Computed values

At the PBE0 level, tetragonal Bi1 O6 Pb2 Sc1 (P4/mmm, #123) shows a calculated bandgap of 1.68 eV.
At the GGA-PBE level, a sheet of SnGeSe2 (+2% uniaxial strain along a shortest lattice vector) shows a calculated bandgap of 1.15 eV.
At the HSE level, orthorhombic Hf1 O8 Ti2 Zr1 (Amm2, #38) shows a calculated bandgap of 3.96 eV.
According to PBE0@PBE, rhombohedral Mg1 O6 Sn2 Zn1 (R3, #146) (-1.5% equibiaxial strain in (0001)) has a calculated bandgap of 4.70 eV.
At the GGA-PBE level, Sn3GeSi2N8 (Pm) shows a calculated bandgap of 1.26 eV.
According to revPBE, wurtzite SiGe (P63mc, #186) has a calculated bandgap of 0.42 eV. In experiments on Si0.5Ge0.5 (alloy, amorphous), the optical gap is 1.43 eV (film, hydrogenated a-Si,Ge:H, about 50 at.% Ge, magnetron sputtered, Tauc plot).
According to GGA-PBE, YNbO4 (P21/c) (+2.4% uniaxial strain along [001], other dimensions held) has a calculated bandgap of 2.09 eV. Experiment gives unstrained YNbO4 (C2/c) a band gap of 4.4 eV (transmittance).
According to DFT-LDA, monoclinic Al2 Mg3 N4 (C2/c, #15) has a calculated bandgap of 2.78 eV.
According to HSE, CuAu-ordered GaAlN2 (+3% equibiaxial strain in (110)) has a calculated bandgap of 3.80 eV.
At the HSEsol level, perovskite potassium magnesium hydride ((001) biaxial strain, ε∥ = +1.5%, ε⊥ = 0) shows a calculated bandgap of 3.34 eV.
At the HSE06@PBE level, MgZnO2 (P3m1) (P3m1 order with 17% unlike pairs) shows a calculated bandgap of 3.12 eV. In experiments on MgZnO2 (alloy, P63mc), the band gap is 4.5 eV (film).
At the HSE03 level, monoclinic Cl3 Cs2 I3 Ni2 (Cm, #8) (FM ordering) shows a calculated bandgap of 2.56 eV.